Computed values

ZnHgSe2 (Cm), +2% uniaxial strain parallel to [001] / LDA / minimum optical phonon frequency ω_min at the Γ point (imaginary modes negative) 20.22 cm-1
In2Ga3SbAs4 (R3m) / HSE06 / E_f -0.32 eV per atom
rock-salt ZrN (Fm-3m), +3% biaxial strain in the (111) plane / LDA / average DOS within approximately ±0.2 eV of the Fermi level 0.318 states/eV per atom / mean Fermi velocity ⟨vF⟩ 10.16 10⁵ m/s / ħω_p (directional average) 8.628 eV / Drude plasma frequency for light polarized in the basal plane 8.555 eV / ħω_p,c 8.774 eV / direction-averaged ρλ 6.908 10⁻¹⁶ Ω m²; vs measured: ZrN (Fm-3m): plasma energy = 7.35 eV (film, 295 K, Drude-Lorentz fit to published optical spectra), plasma energy = 8.07 eV (at room temperature, by spectroscopic ellipsometry, on an epitaxial film), plasma energy = 8.08 eV (film, Drude-Lorentz fit to a published dielectric function)
V4WAl (P4/mmm) / PBEsol / average DOS within approximately ±0.4 eV of the Fermi level 0.959 states/eV per atom / highest phonon frequency at q = 0 for the cell used in the calculation 366.2 cm-1